Simulation summary

HSE06@PBE run on MgCdSSe (R3m) finished: calculated Eg^dir = 2.609 eV
HSE06@PBE run on ZnCdSn2O6 (No. 146), uniaxially strained by +3.6% along [0001] finished: calculated Eg^dir = 2.649 eV
PBE+D3(BJ) run on Bi3SbTe6 (No. 160), biaxially strained by +1% in the (0001) plane (remark: doubtful: the gap is so narrow that the bands may be crossed or inverted) finished: calculated Eg^dir = 0.116 eV
HSE06@PBE run on Sr2GaNbO6 (P4/mmm) finished: calculated Eg^dir = 3.456 eV [measured: Sr2GaNbO6 (I4/m): band gap = 3.8 eV (powder, diffuse reflectance)]
HSE06@PBE run on Mg2Zn2SSe3 (No. 6) finished: calculated Eg^dir = 2.812 eV
GW (G0W0@PBE) run on CdTe, biaxially strained by +2% in the (111) plane finished: calculated Eg^dir = 1.205 eV [measured: unstrained CdTe (cubic, F-43m): band gap = 1.44 eV (direct)]
GGA-PBE run on Rb3BrI2 (No. 164), using the K3BrI2 cell parameters finished: calculated Eg^dir = 4.021 eV
LDA run on cubic perovskite CsCdF3 (No. 221) finished: calculated Eg^dir = 4.048 eV
HSE06@PBE run on α-NaS, uniaxially strained by -3% along [1-100] finished: calculated Eg^dir = 2.652 eV
LDA run on Cs5Cl4I (No. 123) finished: calculated Eg^dir = 3.689 eV
HSE06@PBE run on Pb2Bi2Se5 (P-3m1), -1% biaxial strain in the (0001) plane finished: calculated Eg^dir = 0.811 eV
PBE+D3 run on In2SeS (No. 187), biaxially strained by -0.8% in the (0001) plane finished: calculated Eg^dir = 0.513 eV
B3LYP run on SiSn (No. 186) finished: calculated Eg^dir = 1.354 eV
GW (G0W0@PBE) run on 3C-SiC (No. 216) finished: calculated Eg^dir = 5.612 eV [measured: smallest direct gap = 6.0 eV (cubic, 300 K)]
PW91 run on Li2TaVO6 (No. 146), using the Li2TaNbO6 cell parameters finished: calculated Eg^dir = 2.424 eV
HSE06@PBE run on Pb2SiGeN4 (No. 156), biaxially strained by +2% in the (0001) plane finished: calculated Eg^dir = 2.343 eV